Simulation summary

Pd3Au3Cu2(100) (space group #71), film 5.9 angstroms in thickness
functional: r2SCAN+SOC
calculated bandgap: 0.00 eV

Sr2CdSb2 (space group #36)
functional: B3PW91
calculated bandgap: 1.56 eV

IrIn3 (space group Pnma)
functional: HSE06 hybrid DFT
calculated bandgap: 0.00 eV
expt.: IrIn3 (P42/mnm): band gap = 0 eV (metallic, no gap)

CoAl3 (space group #194)
functional: HSE06 hybrid DFT
calculated bandgap: 0.00 eV

Fe6Al2B (space group P-62m)
functional: DFT (PBEsol)
calculated bandgap: 0.00 eV

BaPo (space group Fm-3m), (110) surface, 7.5 Å film
functional: HSE06 hybrid DFT
calculated bandgap: 1.32 eV

MgPtIn(100) (space group #107), film 15.6 angstroms in thickness
functional: HSE06 hybrid DFT
calculated bandgap: 0.00 eV

CuGa2AsTe2, slab model of the (100) surface, about 10 Å thick, orientation given in the ordered crystal's axes, with phosphorus in place of the outermost arsenic
functional: r2SCAN meta-GGA
remark: doubtful: the gap is so narrow that the bands may be crossed or inverted
calculated bandgap: 0.09 eV

Ta2Se3 (space group #11)
functional: HSE06 hybrid DFT
calculated bandgap: 0.00 eV

Zr4GaSi(101) (space group #124), film 6.2 angstroms in thickness
functional: HSE06 hybrid DFT
calculated bandgap: 0.00 eV

MgHfZn, (100) film, about 8 Å thick, with Cd for the outermost Mg
functional: HSE06 hybrid DFT
calculated bandgap: 0.00 eV

NbSe5 (space group #63)
functional: HISS
calculated bandgap: 0.00 eV

YFe2GeP(100) (space group #107), film 5.8 angstroms in thickness
functional: HSE06 hybrid DFT
calculated bandgap: 0.00 eV

NbNi5 (space group #2)
functional: DFT (PBEsol)
calculated bandgap: 0.00 eV

Sc5Co4Ga(110) (space group #123), film 8.8 angstroms in thickness
functional: HSEsol
calculated bandgap: 0.00 eV

CuSO4 (space group #11)
functional: HISS
remark: not the ground state
calculated bandgap: 4.41 eV

Mg3Ag3Zn2 (space group Immm), (100) surface, 8.3 Å film
functional: HSEsol
calculated bandgap: 0.00 eV

ScNbPt2Sn2(100) (space group #31), film 6.6 angstroms in thickness
functional: r2SCAN meta-GGA
calculated bandgap: 0.00 eV

MnCoNi2 (space group I4/mmm), (100) surface, 3.5 Å film
functional: HSE06 hybrid DFT
calculated bandgap: 0.00 eV

Sc2Pt10SiGe (space group #139)
functional: HSE06 hybrid DFT
calculated bandgap: 0.00 eV

Ga2SiS (space group #122)
functional: vdW-DF-cx
calculated bandgap: 1.31 eV

Sn4Cd4S4TeSe3 (space group #42)
functional: DFT (PBEsol)
calculated bandgap: 0.00 eV

TiNi2Al5, slab model of the (100) surface, about 8 Å thick, orientation given in the ordered crystal's axes, with ruthenium in place of the outermost aluminum
functional: HSE06 hybrid DFT
calculated bandgap: 0.00 eV

RbFeO6I (space group #149)
functional: DFT (PBEsol)
calculated bandgap: 0.19 eV

ZnBi2F8 (space group C2/m), (010) surface, 7.3 Å film
functional: HSE06 hybrid DFT
calculated bandgap: 5.91 eV

HfAuCuIn(110) (space group #216), film 9.2 angstroms in thickness
functional: HSE06 hybrid DFT
calculated bandgap: 0.00 eV

Ag4Zn3 (space group I4/mmm), (100) surface, 4.6 Å film
functional: HISS
calculated bandgap: 0.00 eV

Ba2RhNi2 (space group #166)
functional: HISS
calculated bandgap: 0.00 eV

Tl2LiMnH6 (space group P-3m1)
functional: rSCAN
remark: doubtful: the gap is so narrow that the bands may be crossed or inverted
calculated bandgap: 0.13 eV

Sc6Si2C(111) (space group #225), film 10.0 angstroms in thickness
functional: HSE06 hybrid DFT
calculated bandgap: 0.00 eV

pucherite (BiVO4)
functional: HSE06 hybrid DFT
calculated bandgap: 3.94 eV

Ta2NiSi2(100) (space group #12), film 8.3 angstroms in thickness
functional: DFT (PBEsol)
calculated bandgap: 0.00 eV